{"compound": "cubic Cd1 H1 Ni3", "space_group": "Pm-3m, no. 221", "method": "r²SCAN", "enthalpy of formation [eV per atom]": 0.0}
{"compound": "trigonal Al1 Cs2 F6 Li1", "space_group": "P-3m1, no. 164", "method": "r²SCAN", "volume per atom [Å³/atom]": 17}
{"compound": "triclinic Fe3 O12 Sm4 Ti1", "space_group": "P-1, no. 2", "method": "r2SCAN+U", "remark": "4f moments left out", "magnetic moment [Bohr magnetons per atom]": 0.2}
{"compound": "Zr9Ni11", "space_group": "I4/m", "method": "GGA-PBE", "volume per atom [Å³/atom]": 16, "experiment": "volume = 16.13 Å³/atom (diffraction)"}
{"compound": "tetragonal ordered LiSr0.5Ca0.5H3", "space_group": "P4/mmm, no. 123", "method": "r2SCAN+rVV10", "volume per atom [Å³/atom]": 10}
{"compound": "rhombohedral Ag1 Au1 Ir2 O4", "space_group": "R-3m, no. 166", "method": "HSE", "calculated electronic band gap [eV]": 1.5}
{"compound": "tetragonal Ti1 V3", "space_group": "P4/mmm, no. 123", "method": "GGA-PBE", "volume per atom [Å³/atom]": 14}
{"compound": "orthorhombic N4 Si2 Zr1", "space_group": "Imma, no. 74", "method": "GGA-PBE", "volumetric mass density [g cm⁻³]": 4.67, "formation energy with respect to competing phases [meV per atom]": 459, "cohesion energy [eV per atom]": 5.97}
{"compound": "tetragonal In1 Nb3", "space_group": "P4/mmm, no. 123", "method": "r²SCAN", "enthalpy of formation [eV per atom]": -0.1}
{"compound": "orthorhombic Ca1 S2 Sn1", "space_group": "Cmcm, no. 63", "method": "r2SCAN+rVV10", "volume per atom [Å³/atom]": 23}
{"compound": "tetragonal Co1 Mn1", "space_group": "P4/mmm, no. 123", "method": "GGA-PBE", "site magnetic moment (max.) [μ_B]": 2.43, "saturation magnetisation μ_0M_s [T]": 0.00, "magnitude of the spin polarisation of the Fermi-level density of states [%]": 0.0, "lowest energy among non-FM spin configurations, referenced to FM [meV per magnetic atom]": -262}
{"compound": "trigonal Br2 Ca2 Pd1", "space_group": "P-3m1, no. 164", "method": "HSE", "calculated min. direct gap [eV]": 1.04}
{"compound": "Hf2MnCu", "space_group": "P4/mmm", "method": "r²SCAN", "volumetric mass density [g cm⁻³]": 11.41, "formation energy with respect to competing phases [meV per atom]": 81, "cohesion energy [eV per atom]": 5.05, "DOS at EF [per eV per atom]": 0.71}
{"compound": "trigonal As1 Ni1 O4", "space_group": "P3121, no. 152", "system": "double counting: following, kelvin: 600", "method": "PBEsol+DMFT at 600 K", "relative DMFT spectral weight of the magnetic ions at the poorer gap edge (taken as 0 for no gap or a gap set by a wide band) [%]": 48}
{"compound": "Np2Pu3Nb2O12", "space_group": "C2/m", "method": "r²SCAN", "volumetric mass density [g cm⁻³]": 9.58, "formation energy with respect to competing phases [meV per atom]": 16, "cohesion energy [eV per atom]": 6.77, "DOS at EF [per eV per atom]": 0.52}
{"compound": "BeB2", "space_group": "R3m", "method": "GGA-PBE", "volumetric mass density [g cm⁻³]": 2.24, "formation energy with respect to competing phases [meV per atom]": -12, "cohesion energy [eV per atom]": 5.43, "DOS at EF [per eV per atom]": 0.04, "experiment": "BeB2 (phase not stated): density = 2.42 g/cm³ (theoretical density)"}